Zn5Se2Te3 (I-4m2) by PET-OMat-S+D3(BJ) (machine-learned potential) -> elastic tensor component C44 32.12 GPa, Poisson's ratio from the Hill-averaged bulk and shear moduli 0.308, polycrystalline P-wave velocity 3.890 km s⁻¹, S-wave velocity of the polycrystalline material 2.050 km s⁻¹, Θ_D (elastic) 230.6 K
ScCl3 (R-3, rhombohedral) by PET-OMat-S+D3(BJ) (machine-learned potential) (remark: without LO-TO splitting) -> ω_max(Γ) 349 1/cm
AgH4InO4 (P2/m, monoclinic) by SevenNet-l3i5+D3(BJ) (machine-learned potential) (remark: without LO-TO splitting) -> ω_max(Γ) 3729 1/cm
A15 PtNb3 (Pm-3n, cubic), under biaxial strain of +2% in the (001) plane by PET-OMat-S (machine-learned potential) -> elastic strain energy 17.54 meV/atom, mean in-plane normal stress in the tension-positive convention 7.762 GPa
zinc-blende CdTe by LDA -> harmonic mean of the directional hole effective masses 0.125 mₑ [observed: hole mass = 0.72 mₑ (of the heavy hole)]
Ga2TeS (Fmmm), at 4.5 GPa by r²SCAN -> average volume per atom 22.6 Å³ per atom
MnScO3 (P6_3/mmc, hexagonal) by SevenNet-l3i5 (machine-learned potential) -> average volume per atom 11.6 Å³ per atom
cubic perovskite SnCsCl3 by GGA-PBEsol -> electron effective mass m* 0.12 mₑ
SiGe (P-6m2), +1% uniaxial strain along [11-20] by Tersoff (force field) -> min. optical phonon freq. at Γ (imag. as negative) 124.2 1/cm
TiNbC2 (Imma) by r²SCAN -> D(E) averaged from about 0.4 eV below to about 0.4 eV above E_F 0.304 states/eV per atom, total-energy difference E − E(ordered R-3m) 0.136 meV/atom
FePI (Pmn21) by revPBE -> bulk modulus B_0 86 GPa
Hf3N2O3 (Cmcm, orthorhombic), +0.75% strain applied along the [001] axis by MACE-MPA-0 (machine-learned potential) -> elastic strain energy 0.569 meV/atom, applied uniaxial stress (σ > 0 for tension) 1.697 GPa
tetragonal SiS2 (I-42d) by GGA-PBEsol -> electron effective mass m* 0.49 mₑ
GaIn3Se3S (P3m1, trigonal), under biaxial strain of -3% in the (0001) plane by PBE+D2 -> theoretical VBM–CBM gap 1.02 eV
YBO3 (Pnma, orthorhombic), at 3 gigapascals by LDA+U (remark: doubtful) -> theoretical VBM–CBM gap 4.76 eV
TiZrHf2O8 (P-42m, tetragonal) by PW91 (remark: doubtful) -> electron effective mass m* 1.97 mₑ
SnSSe, two-dimensional (2D) nanosheet, +2.4% uniaxial strain along the shortest lattice vector, other dimensions fixed by optB88-vdW (remark: doubtful) -> electron affinity 6.12 eV
trigonal Te (P3121), -1.5% uniaxial strain along [1-100] by PET-OMat-S+D3(BJ) (machine-learned potential) (remark: without LO-TO splitting) -> ω_max(Γ) 135 1/cm [observed: unstrained Te (hexagonal (trigonal) tellurium, P3121): highest zone-centre phonon = 141.1 cm⁻¹ (Raman)]
L10 PtNi (P4/mmm, tetragonal), NM calculation by GGA-PBEsol (remark: doubtful) -> D(E) averaged from about 0.4 eV below to about 0.4 eV above E_F 1.725 states/eV per atom
Ti2MoFe (P2/m), +2% uniaxial strain along [001] by GGA-PBE -> theoretical VBM–CBM gap 0.00 eV
C15 ZrFe2 (Fd-3m) by r²SCAN -> D(E) averaged from about 0.2 eV below to about 0.2 eV above E_F 0.529 states/eV per atom, spin polarization near E_F 2.44 %, maximum local spin moment 2.324 μ_B [observed: ordered moment = 2.11 μB (single crystal, for Fe, 4.2 K, polarized and unpolarized neutron diffraction)]
Ru2Sc3 (P6_3/m, hexagonal) by r²SCAN -> formation energy per atom -0.32 eV/atom
Pd2SeTe (P-6m2, hexagonal), under biaxial strain of +1% in the (0001) plane by GGA-PBE -> strain along the (0001) plane normal -1.018 %
PaYO4 (I4_1/amd, tetragonal), under biaxial strain of +1.5% in the (001) plane by r2SCAN+D3(BJ) -> harmonic mean of the directional hole effective masses 1.110 mₑ, elastic strain energy 7.974 meV/atom, mean in-plane normal stress in the tension-positive convention 6.532 GPa
WVC2 (P3m1) by GGA-PBE -> D(E) averaged from about 0.4 eV below to about 0.4 eV above E_F 0.539 states/eV per atom
MoWS3Te (P3m1, trigonal), sheared by +0.75% between the [1-100] and [0001] axes by PBE+D3(BJ) -> harmonic mean of the directional hole effective masses 0.851 mₑ, elastic strain energy 0.070 meV/atom, stress in shear 0.177 GPa
SnCd3Te4 (Imma, orthorhombic) by PET-OMAD-S (machine-learned potential) -> S-wave velocity of the polycrystalline material 1.770 km s⁻¹, Θ_D (elastic) 194.3 K
GaZnPS (R3m, rhombohedral), under biaxial strain of -0.5% in the (0001) plane by GGA-PBEsol -> min. optical phonon freq. at Γ (imag. as negative) 69.14 1/cm, direction-averaged optical dielectric constant 8.142, zero-frequency electronic refractive index (directional average) 2.853
Ni2ZrHfSi4 (Pm, monoclinic), +3% equibiaxial strain in (001), other strain components zero by LDA -> mean nearest-neighbor separation 2.466 Å, shortest Ni–neighbor distance in the first coordination shell 2.363 Å, longest center-to-vertex distance in the Ni coordination polyhedron 2.798 Å
TaLi3Se2Te2 (Cc, monoclinic) by GGA-PBEsol (remark: doubtful) -> electron effective mass m* 1.34 mₑ
open-framework Si (Si24) (Cmcm), at 4 GPa by GFN1-xTB (tight binding) (remark: doubtful) -> electron effective mass m* 0.37 mₑ [observed: Si (Fd-3m) at ambient pressure: electron mass = 0.26 mₑ (a conductivity mass)]
ScYN2 (P-4m2, tetragonal) by MACE-MPA-0+D3(BJ) (machine-learned potential) -> formation energy per atom -1.64 eV/atom